Simulation summary

According to r2SCAN+D3(BJ)-ATM, a chlorine-for-phosphorus substitution (ClP) in chalcopyrite magnesium germanium phosphide (substituted fraction x = 1/16) has a theoretical widest gap near the Fermi level of 0.688 eV and a theoretical gap between filled and empty levels of 0.688 eV. In experiments on undoped MgGeP2 (sphalerite, F-43m), the band gap is 2.0 eV.
At the PBEsol level, a neutral oxygen vacancy defect (VO) (site 3 of 4) in ordered Mg0.5Zn0.5O (Cmmm) (periodic cell with 24 atoms) shows a theoretical widest gap near the Fermi level of 0.961 eV and a theoretical gap between filled and empty levels of 0.961 eV. When Mg0.5Zn0.5O (alloy) is measured, the band gap is 4.5 eV (film, metastable solid solution).
According to HSE06, a neutral hydrogen interstitial defect (H_i) in ordered In0.25Al0.75P0.25As0.75 (P3m1) (periodic cell with 48 atoms) has a theoretical widest gap near the Fermi level of 0.783 eV, a theoretical gap between filled and empty levels of 0.641 eV, a net spin moment of the cell of 1 μB and a largest spin moment on one atom of 0.176 μB.
According to M05, a rhenium-for-magnesium substitution (ReMg) in wolframite-type magnesium molybdate (substituted fraction x = 1/4) (remark: doubtful) has a theoretical widest gap near the Fermi level of 1.538 eV and a theoretical gap between filled and empty levels of 1.538 eV. Measurements on undoped MgMoO4 (C2/m) find a band gap of 4.97 eV (single crystal, optical absorption edge).
At the r2SCAN0 level, a germanium-for-oxygen substitution (GeO) in Ca4IrO6 (R-3c) (substituted fraction x = 1/24) (remark: doubtful) shows a theoretical widest gap near the Fermi level of 1.943 eV.
According to PBEsol, Sc3AlO6 (Cmc2_1) has a theoretical widest gap near the Fermi level of 4.161 eV and a theoretical gap between filled and empty levels of 4.161 eV.
At the PBEsol level, NaZnP (P63/mmc) shows a theoretical widest gap near the Fermi level of 1.098 eV and a theoretical gap between filled and empty levels of 1.098 eV.
According to r2SCAN+SOC, an yttrium-for-scandium substitution (YSc) (site 1 of 3) in Sc3In3AlN7 (R3m) (substituted fraction x = 1/9) has a theoretical widest gap near the Fermi level of 1.512 eV and a theoretical gap between filled and empty levels of 1.512 eV.
According to HSE06, ordered CuAlSe1.5Te0.5 (C2) has a theoretical widest gap near the Fermi level of 2.123 eV and a theoretical gap between filled and empty levels of 2.123 eV.
According to r2SCAN+D3(BJ)-ATM, RbMg4Sb3 (R-3m) has a theoretical widest gap near the Fermi level of 0.961 eV and a theoretical gap between filled and empty levels of 0.961 eV.
At the HSE06 level, ordered In0.2Ga0.6Al0.2N (Imm2) shows a theoretical widest gap near the Fermi level of 2.473 eV and a theoretical gap between filled and empty levels of 2.473 eV.
At the PBEsol level, a neutral thallium vacancy defect (VTl) in ThTl2F6 (P-62m) (periodic cell with 27 atoms) shows a theoretical widest gap near the Fermi level of 4.188 eV and a theoretical gap between filled and empty levels of 0.000 eV.
According to PBEsol, a neutral Hf vacancy in HfGeO4 (P21212) (24-atom cell) has a theoretical widest gap near the Fermi level of 3.499 eV and a theoretical gap between filled and empty levels of 0.000 eV.
At the r2SCAN+D3(BJ) level, a neutral oxygen interstitial defect (O_i) in ordered Hf0.6Zr0.4S1.2Se0.8 (P3m1) (periodic cell with 45 atoms) shows a theoretical widest gap near the Fermi level of 0.351 eV and a theoretical gap between filled and empty levels of 0.351 eV.
According to HSE06, a copper-for-cadmium substitution (CuCd) in wurtzite cadmium selenide (P6_3mc) (substituted fraction x = 1/18) has a theoretical widest gap near the Fermi level of 1.224 eV, a theoretical gap between filled and empty levels of 0.000 eV, a net spin moment of the cell of 0.991 μB and a largest spin moment on one atom of 0.258 μB. When undoped CdSe (α, P63mc) is measured, the band gap is 1.74 eV (298 K).
At the HSE06 level, hexagonal-diamond germanium (P6_3/mmc) shows a theoretical widest gap near the Fermi level of 0.360 eV and a theoretical gap between filled and empty levels of 0.360 eV.
At the GW (G₀W₀@r2SCAN) level, Bi substituting for Sb in Ga5AlAs5Sb (Cm) (1 in 4) shows a theoretical widest gap near the Fermi level of 1.232 eV and a theoretical gap between filled and empty levels of 1.232 eV.
At the optB88-vdW level, Ag5PO4Te (P4/nmm) shows a theoretical widest gap near the Fermi level of 0.400 eV and a theoretical gap between filled and empty levels of 0.400 eV.
At the r2SCANh level, orthorhombic inverse perovskite Sr3SiO shows a theoretical widest gap near the Fermi level of 0.890 eV and a theoretical gap between filled and empty levels of 0.890 eV. In experiments on it, the band gap is 0.84 eV (powder, diffuse reflectance).
At the HSE06 level, a cadmium-for-tin substitution (CdSn) in 2H-tin disulfide (P-3m1) (substituted fraction x = 1/9) shows a theoretical widest gap near the Fermi level of 1.762 eV and a theoretical gap between filled and empty levels of 0.000 eV. Experiment gives undoped SnS2 (CdI2 type, P-3m1) a band gap of 2.21 eV (indirect, optical absorption).
At the HSE06 level, Cl substituting for O (site 3 of 4) in Ag2CuAsO4 (P1) (1 in 16) (remark: doubtful) shows a theoretical widest gap near the Fermi level of 1.530 eV.
According to HISS, a neutral Se vacancy in Li2TlAlSe4 (I-4) (32-atom cell) has a theoretical widest gap near the Fermi level of 2.191 eV and a theoretical gap between filled and empty levels of 2.191 eV.
At the DSH level, neutral interstitial copper (Cu_i) in FrCu3S2 (P-3m1) (periodic cell with 36 atoms) shows a theoretical widest gap near the Fermi level of 2.026 eV, a net spin moment of the cell of 1 μB and a largest spin moment on one atom of 0.180 μB.
According to HISS, a neutral La-on-Na antisite (site 1 of 2) in KNa2LaCl6 (R3) (30-atom cell) has a theoretical widest gap near the Fermi level of 5.939 eV and a theoretical gap between filled and empty levels of 0.999 eV.
At the HSE06 level, a nitrogen-for-sulfur substitution (NS) (site 3 of 5) in Rb4In2S5 (P-1) (doped with 5% nitrogen) shows a theoretical widest gap near the Fermi level of 2.377 eV, a theoretical gap between filled and empty levels of 2.377 eV, a net spin moment of the cell of 1 μB and a largest spin moment on one atom of 0.784 μB.
According to r2SCAN, a neutral potassium vacancy defect (VK) in RbKPdBr4 (Pmmm) (periodic cell with 28 atoms) has a theoretical widest gap near the Fermi level of 1.452 eV and a theoretical gap between filled and empty levels of 0.000 eV.
According to HSE06, a neutral hydrogen vacancy defect (VH) in Cs4HF3 (Pm-3m) (periodic cell with 32 atoms) has a theoretical widest gap near the Fermi level of 2.559 eV, a theoretical gap between filled and empty levels of 0.775 eV, a net spin moment of the cell of 1 μB and a largest spin moment on one atom of 0.025 μB.
According to HSE06, a neutral nitrogen vacancy defect (VN) (site 7 of 8) in ordered In0.625Ga0.25Al0.125N (P3m1) (periodic cell with 48 atoms) (remark: doubtful: the moment doesn't fit the electron count, so bands are partly filled on this k-mesh) has a theoretical widest gap near the Fermi level of 1.233 eV, a theoretical gap between filled and empty levels of 0.000 eV, a net spin moment of the cell of 0.500 μB and a largest spin moment on one atom of 0.049 μB.
According to N12-SX, Nb substituting for Sn in Ag2ZnSnS4 (I-42m) (1 in 4) (remark: doubtful) has a theoretical widest gap near the Fermi level of 0.623 eV.
According to HSE06, a neutral Y vacancy in Y2ZrO5 (C2/c) (32-atom cell) has a theoretical widest gap near the Fermi level of 3.097 eV, a theoretical gap between filled and empty levels of 1.841 eV, a net spin moment of the cell of 3 μB and a largest spin moment on one atom of 0.843 μB.
At the PBE0@PBE level, a neutral tin vacancy defect (VSn) (next to 4 Se) in ZrSnSe2S2 (P-4) (periodic cell with 24 atoms) shows a theoretical widest gap near the Fermi level of 2.095 eV and a theoretical gap between filled and empty levels of 2.095 eV.
According to r2SCANh, an iron-for-silver substitution (FeAg) in chalcopyrite silver gallium telluride (substituted fraction x = 1/8) has a theoretical widest gap near the Fermi level of 0.753 eV, a theoretical gap between filled and empty levels of 0.753 eV, a net spin moment of the cell of 3 μB and a largest spin moment on one atom of 2.951 μB. In experiments on undoped AgGaTe2 (chalcopyrite, I-42d), the band gap is 1.32 eV (298 K, direct).